DFT results

Compound, Symmetry, Case, expt., Method, Remark, Result
Y3RhAgPdGa3, P-6, -, -, HSE, -, density of states within about 0.4 eV of the Fermi level 0.575 states/eV per atom; highest zone-centre vibration of the computed cell 185.6 cm⁻¹
Sc2FeAg, P4/mmm, "(110) surface, 8.8 Å film", -, r²SCAN, doubtful, density of states within about 0.2 eV of the Fermi level 0.872 states/eV per atom
TaMoS3Se, P1, "chromium-on-molybdenum substitution (next to 3 S and 3 Se), 1/4 substitution", -, MACE-MPA-0 (machine-learned potential), doubtful: it includes the strain energy of another functional's geometry, substitution energy 0.80 eV
anorpiment (As2S3), P-1, -, "As2S3 (amorphous): optical gap = 2.39 eV (298 K, approximate)", HSE06+D3(BJ), -, calculated widest gap near the Fermi level 2.628 eV; calculated gap between filled and empty levels 2.628 eV
B4N3P, Amm2, -, -, HSE, -, calculated widest gap near the Fermi level 1.381 eV; calculated gap between filled and empty levels 1.381 eV
low cristobalite (silicon(IV) oxide), -, "(001) slab, 8.8-Å-thick slab", SiO2 (amorphous): ionisation energy = 9.4 eV, r2SCAN+rVV10, -, ionization potential 8.38 eV
La2Ni3Zn5, P-4m2, "neutral vacant nickel site (4-fold site), 30-atom host supercell", -, MS-PBEl, -, density of states within about 0.4 eV of the Fermi level 0.600 states/eV per atom
Ti2Si3C5, I-4m2, -, -, DD-r2SCANH, -, calculated widest gap near the Fermi level 1.041 eV; calculated gap between filled and empty levels 1.041 eV
Sc2V3O8, C2/m, "(100) surface, 14.9 Å film", -, HSE, -, ionization potential 2.44 eV
CoO8Cl2, R-3, "sheet, 2 layers", -, r2SCAN+rVV10, doubtful, electron effective mass 8.45 m_e
Ca2TeF2, I4/mmm, "antimony-on-tellurium substitution, 1/5 substitution", -, r2SCAN+D3(BJ)-ATM+SOC, -, calculated widest gap near the Fermi level 1.611 eV; calculated gap between filled and empty levels 0.000 eV
Sc2HfPd3Ge3(010) surface, Amm2, 17.4-Å-thick slab, -, PET-OMat-S (machine-learned potential), -, surface energy 1.52 J/m2
Co2Pt3NiCu2, P-1, -, -, HSE12, -, calculated band gap 0.00 eV
ordered Hf0.5Zr0.5O2, I41/a, "neutral vacant zirconium site, 24-atom simulation cell, with respect to the elemental phases", -, r²SCAN, -, formation energy 16.91 eV
MgYHgTl, F-43m, "neutral vacant magnesium site, 32-atom simulation cell, with respect to the elemental phases", -, GGA-PBEsol, -, formation energy 1.25 eV
BaAgSi(100) surface, Immm, 6.7-Å-thick slab, -, r2SCAN+SOC, -, density of states within about 0.2 eV of the Fermi level 0.633 states/eV per atom
ScAuSn(10-10) surface, P63mc, 15.7-Å-thick slab, -, r2SCAN+D3(BJ)-ATM, -, density of states within about 0.2 eV of the Fermi level 0.352 states/eV per atom
Zr2NbIn(110) surface, P4/mmm, 7.5-Å-thick slab, -, r²SCAN, -, surface energy 1.69 J/m2
ZrTiSn, P-62m, -, -, MS1, -, density of states within about 0.2 eV of the Fermi level 0.637 states/eV per atom
AgP2VS6, -, sheet, -, r²SCAN, "not the ground state; doubtful: the run may have ended in a false, metastable or unconverged electronic or spin state", electron affinity 5.86 eV
MnAl6Si2(10-10) surface, P-62m, 17.7-Å-thick slab, -, optB86b-vdW, -, work function 3.95 eV
calcium pyrovanadate (Ca2V2O7), C2/m, "(110) slab, 5.6-Å-thick slab", "bulk Ca2V2O7 (P-1): band gap = 2.67 eV (powder, UV-visible absorption edge)", HSE, -, calculated smallest direct gap 4.924 eV
Pd2Au2Ag3(110) surface, C2/m, 11.0-Å-thick slab, -, r²SCAN, -, work function 4.74 eV
TiGeO4(001) surface, P21/c, 9.8-Å-thick slab, -, rigid-ion Morse (force field), -, surface energy 1.92 J/m2